First-principles data

Bi2Sn3As6 (Cm), Al substituting for Sn (site 3 of 3), 1 in 9 | GGA-PBEsol | lattice constant a 7.055 angstrom | b 4.071 angstrom | cell parameter along the c axis 18.63 angstrom | avg. dopant–NN distance (6 neighbors) 2.729 angstrom | relative variation of the volume per atom -1.670 %
TiSi4C5 (No. 8), phosphorus substituting for carbon (site 3 of 5), 4% P-doped | r²SCAN | lattice constant a 10.49 angstrom | b 3.139 angstrom | cell parameter along the c axis 7.769 angstrom | avg. dopant–NN distance (4 neighbors) 2.188 angstrom | relative variation of the volume per atom 2.219 %
SrAu2Al2 (No. 129) | r²SCAN | lattice constant a 4.474 angstrom | cell parameter along the c axis 10.60 angstrom
La2IrAu3Ga4 (No. 21), platinum substituting for gold (5-fold site), 1-in-9 replacement | GGA-PBEsol | lattice constant a 6.146 angstrom | b 6.106 angstrom | cell parameter along the c axis 10.49 angstrom | avg. dopant–NN distance (5 neighbors) 2.515 angstrom | relative variation of the volume per atom -0.570 %
Y5Zr3N8 (No. 166) | r²SCAN | lattice constant a 6.719 angstrom | cell parameter along the c axis 16.55 angstrom
Co5Pt2Ni (No. 160), copper substituting for cobalt (site 3 of 5), 20% Cu-doped | r²SCAN | lattice constant a 2.606 angstrom | cell parameter along the c axis 50.49 angstrom | avg. dopant–NN distance (12 neighbors) 2.576 angstrom | relative variation of the volume per atom 0.895 %
SrNiGe2 (No. 166) | r²SCAN | lattice constant a 4.030 angstrom | cell parameter along the c axis 17.25 angstrom
Sn2Ge2Si3 (No. 8), boron substituting for silicon (site 4 of 6), 1-in-18 replacement | r²SCAN | lattice constant a 7.076 angstrom | b 4.086 angstrom | cell parameter along the c axis 23.69 angstrom | avg. dopant–NN distance (4 neighbors) 2.167 angstrom | relative variation of the volume per atom -2.033 %
CdSnZnO3 (No. 11), copper substituting for zinc, 1-in-4 replacement | r2SCAN+D3(BJ) | lattice constant a 5.079 angstrom | b 4.265 angstrom | cell parameter along the c axis 7.533 angstrom | avg. dopant–NN distance (5 neighbors) 2.090 angstrom | relative variation of the volume per atom -0.080 %
VFe2Pt3 (No. 123) | r²SCAN | lattice constant a 2.715 angstrom | cell parameter along the c axis 11.34 angstrom | density 14.86 g cm⁻³ | average nearest-neighbor distance 2.678 angstrom | shortest nearest-neighbor distance 2.678 angstrom
La2O (P4/mmm) | r²SCAN | lattice constant a 3.670 angstrom | cell parameter along the c axis 5.139 angstrom
hexagonal tungsten monocarbide (No. 187), indium substituting for tungsten, 1-in-18 replacement | r²SCAN | lattice constant a 2.932 angstrom | cell parameter along the c axis 2.838 angstrom | avg. dopant–NN distance (6 neighbors) 2.346 angstrom | relative variation of the volume per atom 1.401 %
HfNb2Sb (Cmcm), Sn substituting for Sb, 25% Sn | r²SCAN | lattice constant a 4.350 angstrom | b 20.34 angstrom | cell parameter along the c axis 3.631 angstrom | avg. dopant–NN distance (9 neighbors) 2.917 angstrom | relative variation of the volume per atom 0.118 %
aluminium antimonide (AlSb) (No. 136) | HSE | lattice constant a 7.521 angstrom | cell parameter along the c axis 4.373 angstrom | density 3.995 g cm⁻³ | average nearest-neighbor distance 2.659 angstrom | average nearest-neighbor distance around Sb (CN = 4) 2.675 angstrom; vs experiment: AlSb (F-43m): density = 4.28 g/cm³
karrooite (magnesium dititanate), platinum substituting for magnesium, 1-in-6 replacement | r²SCAN | lattice constant a 3.729 angstrom | b 9.811 angstrom | cell parameter along the c axis 10.08 angstrom | avg. dopant–NN distance (6 neighbors) 2.238 angstrom | relative variation of the volume per atom 1.549 %
ThOI2 (No. 160) | r2SCAN+D3(BJ) | lattice constant a 4.034 angstrom | cell parameter along the c axis 24.65 angstrom | density 7.197 g cm⁻³ | average nearest-neighbor distance 2.826 angstrom | average layer-to-layer distance 8.216 angstrom
polar orthorhombic zirconium(IV) oxide, iron substituting for zirconium, 1-in-8 replacement | r²SCAN | lattice constant a 5.280 angstrom | b 5.006 angstrom | cell parameter along the c axis 5.097 angstrom | avg. dopant–NN distance (7 neighbors) 2.126 angstrom | relative variation of the volume per atom -1.561 %
pyrite-type platinum dinitride | GGA-PBEsol | lattice constant a 4.800 angstrom | density 13.40 g cm⁻³ | average nearest-neighbor distance 1.637 angstrom | average N nearest-neighbor distance 1.419 angstrom; vs experiment: a = 4.804 Å (synchrotron X-ray diffraction)
In3Ga3PSb5 (Cm) | r²SCAN | lattice constant a 14.56 angstrom | b 4.407 angstrom | cell parameter along the c axis 12.48 angstrom
fergusonite LuNbO4 (C2/c) | HSE | lattice constant a 6.986 angstrom | b 10.86 angstrom | cell parameter along the c axis 5.039 angstrom | angle between the a and c axes of the conventional cell 131.8 degrees; vs experiment: a = 6.981, b = 10.827, c = 5.041 Å (single crystal, single-crystal X-ray diffraction, on the paper's own axes)
LaBi2AlO6 (No. 146), strontium substituting for lanthanum, 1-in-4 replacement | GGA-PBEsol | lattice constant a 5.798 angstrom | cell parameter along the c axis 14.72 angstrom | avg. dopant–NN distance (6 neighbors) 2.508 angstrom | relative variation of the volume per atom 0.717 %
Ti10Ga6C (No. 162), tantalum substituting for titanium (site 1 of 3), 3.33% Ta-doped | r²SCAN | lattice constant a 7.585 angstrom | cell parameter along the c axis 5.295 angstrom | avg. dopant–NN distance (8 neighbors) 2.693 angstrom | relative variation of the volume per atom 0.155 %
Nb3ReSe8, 2D sheet | GGA-PBEsol | lattice constant a 3.360 angstrom | b 11.65 angstrom | thickness between the outermost atoms 3.374 angstrom
YPd5Al2 (No. 69), nickel substituting for aluminum, 1-in-8 replacement | r²SCAN (remark: doubtful: a label or description may not fit the structure that was computed) | lattice constant a 5.783 angstrom | b 5.782 angstrom